First-principles data

crystal & space group & case & method & remark & result & measured \\
\hline
cubic CsCdCl₃ & - & V_Cl⁰, simulation box of 35 atoms & r²SCAN+rVV10 & - & calculated widest gap near the Fermi level 2.434 eV; calculated gap between filled and empty levels 0.000 eV & undoped CsCdCl3 (P63/mmc): optical gap 4.75 eV (optical absorption) \\
Fe3 Hf4 Mn1 & P4/mmm, #123 & (110) surface plane, d_slab = 8.8 Å & PET-OMat-S (machine-learned potential) & - & surface energy 2.07 J/m2 & - \\
Ag2 Cu1 S4 Ti1 & I-42m, #121 & V_Ag⁰, simulation box of 40 atoms & DFT-r2SCAN & - & mean outward shift of the defect site's first shell of neighbours -0.040 Å; largest shift of a host atom 0.146 Å & - \\
A15 V3Sb & Pm-3n & Sn substituting for Sb, 1 in 8 & PBEsol+DMFT & - & largest lasting moment of a d shell in the paramagnet 0.199 μB; largest instantaneous moment of a d shell 1.914 μB & - \\
Sc6RuP2 & P31m & - & DFT-r2SCAN & - & lattice constant a 7.193 Å; lattice constant c 3.862 Å & - \\
In3NAsSb & Imm2 & - & DFT-r2SCAN & - & lattice constant a 4.158 Å; lattice constant b 4.182 Å; lattice constant c 17.49 Å & - \\
Al4TeS3Se2 & Cm & - & PET-MAD-S 1.6 (machine-learned potential) & - & transverse speed of sound in a polycrystal 2.473 km/s; elastic Debye temperature 272.7 K & - \\
zinc blende GaAs & F-43m, #216 & Cu_Ga, 1/16 substitution & DFT-HSE06 & doubtful: it includes the strain energy of another functional's geometry & substitution energy 2.36 eV & - \\
Bi1 In2 Sb1 Te6 & Pm, #6 & - & r²SCAN+D3(BJ) & - & energy of formation -0.29 eV/atom & - \\
Hf2 S6 Ti1 & - & V_S⁰ in a sheet, simulation box of 36 atoms & r²SCAN+D3(BJ) & - & electron affinity 5.38 eV & - \\
Cu1 Ga1 Te4 Zn2 & I-42m, #121 & Sb_Te, 1/16 substitution & DFT-PBEsol & - & substitution energy 1.04 eV & - \\
ordered Mg₀.₁₂₅Zn₀.₈₇₅S₀.₈₇₅Te₀.₁₂₅ & P1, #1 & V_S⁰ (site 5 of 7), 32-atom simulation cell, with respect to the elemental phases & r²SCAN-L & doubtful: it includes the strain energy of another functional's geometry & defect formation energy 3.53 eV & - \\
Bi3SbP4S4 & P1 & - & evGW@r²SCAN & - & calculated band gap 1.62 eV & - \\
Sc5Sb4S & I4/mmm & - & SOGGA & - & density of states within about 0.2 eV of the Fermi level 0.287 states/eV per atom & - \\
Co1 Ge1 Zr1 & P4/nmm, #129 & (001) surface plane, d_slab = 19.2 Å & DFT-PBEsol & - & density of states within about 0.2 eV of the Fermi level 0.845 states/eV per atom & - \\
Re1 S5 Se1 W2 & Cm, #8 & nanosheet, 1-layer slab & DFT (LDA) & - & density of states within about 0.2 eV of the Fermi level 0.476 states/eV per atom & - \\
La3YSb4 & Cmmm & - & DFT-HSE06 & - & density of states within about 0.4 eV of the Fermi level 0.089 states/eV per atom & - \\
Ag2 S2 Sr1 & P-3m1, #164 & - & HISS+SOC & - & calculated band gap 2.31 eV & - \\
Ge1 Pd2 & I4/mmm, #139 & V_Ge⁰, simulation box of 24 atoms & PBEsol+DMFT & - & largest lasting moment of a d shell in the paramagnet 0.016 μB; largest instantaneous moment of a d shell 0.754 μB & - \\
Cu1 Pt1 & I4₁/amd, #141 & (001) surface plane, d_slab = 9.5 Å & DFT-r2SCAN & - & density of states within about 0.2 eV of the Fermi level 1.151 states/eV per atom & - \\
Ir8 Ta1 & I4/mmm, #139 & (110) surface plane, d_slab = 11.6 Å & BLYP & - & work function 4.60 eV & - \\
Ca1 La2 O2 & I4/mmm, #139 & (100) surface plane, d_slab = 8.2 Å & DFT-r2SCAN & - & surface energy 0.60 J/m2 & - \\
Sn1 Zr2 & Pnma, #62 & (100) surface plane, d_slab = 5.9 Å & DFT-r2SCAN & - & density of states within about 0.2 eV of the Fermi level 1.061 states/eV per atom & - \\
S8 Ti1 V1 Zr2 & P-3m1, #164 & - & DFT (LDA) & - & largest spin moment on one atom 1.319 μB & - \\